Computed values

WSSe, P_{Se} center in a sheet, 1 out of 12 | rSCAN (remark: doubtful) | workfunction: 6.10 eV
monoclinic MgSb2 (P2_1/m, no. 11) | PET-MAD-S 1.6 (machine-learned potential) (remark: doubtful: it relaxed to a cell whose proportions differ from the given one's by over 8%) | volume per atom: 30.4 Å³ per atom
hexagonal YAgPb (10-10) (P-62m, no. 189), 13.1 Å thick film | DFT-LDA (remark: doubtful) | mean density of states in a window of roughly ±0.2 eV centred on E_F: 0.307 states/eV per atom
cubic Ta5W3 (Im-3m, no. 229) | DFT (PBE) | lattice parameter a: 6.524 Å | mass density: 17.42 g/cm³ | average distance from each atom to its closest neighbor: 2.825 Å | mean interatomic distance between tantalum and its 8 nearest neighbouring atoms: 2.825 Å
scheelite-type zirconium(IV) silicate (101), 12.9 Å thick film | r2SCAN+rVV10 | E_vac − E_VBM: 6.09 eV
trigonal Ga2AlPAs2 (11-20) (P3m1, no. 156), 6.0 Å thick film | HSE06@PBE | theoretical bandgap energy: 1.03 eV
body-centered tetragonal indium metal | PBE+rVV10L | mean density of states in a window of roughly ±0.2 eV centred on E_F: 0.463 states/eV per atom | mean Fermi velocity ⟨v_F⟩: 14.39 10⁵ m/s
CuPt-ordered Ga2AsSb (11-20), 4.2 Å thick film | DFT (PBE) | E_surf: 0.36 J m⁻²
AlBN2, (11-20)-oriented film, ~9 Å thick ({110} of the parent cubic lattice), outermost N replaced by As | DFT (PBE) | theoretical minimum direct band gap: 1.722 eV
hexagonal Pt2Sn3 (P6_3/mmc, no. 194) | PET-OMAD-S (machine-learned potential) | volume per atom: 21.3 Å³ per atom; vs expt.: volume = 21.08 Å³/atom (diffraction)
r-BN (R3m), sheet, 2 layers | HSE06@PBE | theoretical minimum direct band gap: 5.955 eV; vs expt.: BN (hexagonal (layered), P63/mmc): smallest direct gap = 6.42 eV (film, 300 K, photocurrent excitation spectroscopy)
hexagonal TiSi2C3 (P6_3mc, no. 186), N_{C} center (next to 4 Si), 5.56% N-doped | r2SCAN meta-GGA (remark: doubtful: the moment doesn't fit the electron count, so bands are partly filled on this k-mesh) | total spin moment m_s of the cell: 0.840 Bohr magnetons | highest spin moment of any atom: 0.151 Bohr magnetons
Bi2Te3 (R-3m), sheet, 1 layer | HSEsol | theoretical bandgap energy: 1.51 eV; vs expt.: Bi2Te3 (rhombohedral tetradymite, R-3m): band gap = 0.14 eV (film, 10 layers, 300 K, ARPES)
monoclinic Ba2Mg3Zr2Co2 (P2/m, no. 10) | PET-OMat-S (machine-learned potential) | isotropic shear modulus μ (Hill approximation): 19.95 GPa | VRH-averaged elastic modulus E: 50.75 GPa | ν (Hill average): 0.272 | longitudinal acoustic velocity (polycrystalline average): 3.681 km s⁻¹ | polycrystalline shear wave velocity: 2.061 km s⁻¹ | Debye characteristic temperature from elastic data: 232.2 K
monoclinic SnSi4C2Ge3 (010) (Cm, no. 8), 5.5 Å thick film | r2SCAN meta-GGA | mean density of states in a window of roughly ±0.2 eV centred on E_F: 0.326 states/eV per atom
orthorhombic zirconium(IV) oxide (ZrO2) (Pca2_1, no. 29), (100)-oriented surface, 10.6 Å thick film | PBE0@PBE | theoretical bandgap energy: 6.39 eV; vs expt.: bulk ZrO2 (P21/c): band gap = 5.5 eV